Simulation summary

- AgAlSe2 (P-4m2), +0.75% biaxial strain in the (001) plane: r²SCAN+SOC average volume per atom 24.7 A^3/atom; vs measured: unstrained AgAlSe2 (I-42d): volume 23.83 Å³/atom (diffraction)
- AlSnS2 (R-3m): HSE06 average DOS within approximately ±0.2 eV of the Fermi level 0.147 states/eV per atom